formula, space group, case, method, remark, enthalpy of formation [eV atom⁻¹], measured
PdCu₃, P6₃/mmc, -, r²SCAN+D3(BJ), -, -0.09, -
Zn₅Te₂SSe₂, P1, -, DFT (PBEsol), -, -0.57, -
BiSbSTe₂, -, 2D sheet, r²SCAN+SOC, doubtful: it includes the strain energy of another functional's geometry, -0.19, -
Ba₂MgS₂I₂, I4/mmm, -, r²SCAN+rVV10+SOC, doubtful: it includes the strain energy of another functional's geometry, -2.24, -
Hf₂Zr₃Se₇Te₃, Cm, -, rVV10, -, -1.14, -
Ba2Au3, R-3m, -, r2SCAN meta-GGA, -, -0.79, -
Pt₂AgS₃, P-3m1, -, SOGGA, -, -0.34, -
Ta₂NbSe₁₂I, P-42₁c, -, DFT (PBEsol), -, -0.57, -
CaAl2Se2Te2, Cccm, -, DFT (PBEsol), -, -0.95, -
Ba2SrCu3As3, R32, -, DFT (PBEsol), -, -0.77, -
chalcopyrite CuInS₂, -, -, r2SCAN meta-GGA, -, -0.66, formation enthalpy = -221.7 kJ/mol
ScVO₃, Pnma, -, DFT (PBEsol), -, -2.94, -
Nb₂Ir₆Al₃Si, I4mm, -, DFT (PBEsol), -, -0.82, -
HfVCo2Si2, Pmn21, -, SevenNet-0 (machine-learned potential), -, -0.74, -
Cd₃HgGe₂Te₈, C2, -, HSE06 hybrid DFT, -, -0.31, -
SrLa₃MgIn₃, R3m, -, r²SCAN+SOC, doubtful: it includes the strain energy of another functional's geometry, -0.52, -
Y₆S₃Te₅Se, Cm, -, rev-vdW-DF2, -, -1.68, -
Ba₂Cu₃BiO₆, P4/mmm, -, DFT (PBEsol), -, -1.45, -
Sn₂PtS₄Se₂, Cm, -, PET-OMat-S+D3(BJ) (machine-learned potential), doubtful: it relaxed to a cell whose proportions differ from the given one's by over 8%, -0.47, -
BaSrPt2Al12, I4/mmm, -, DFT (PBEsol), -, -0.48, -
Y₃Sc₃RhPbSi, P-6, -, PET-OMAD-S (machine-learned potential), -, -0.65, -
Cd₅S₃Te₂, Imm2, -, r2SCAN meta-GGA, -, -0.68, -
CsRb3Hg4, P1, -, r2SCAN meta-GGA, -, -0.25, -
YLu3S3O4, Amm2, -, MACE-MPA-0 (machine-learned potential), -, -2.97, -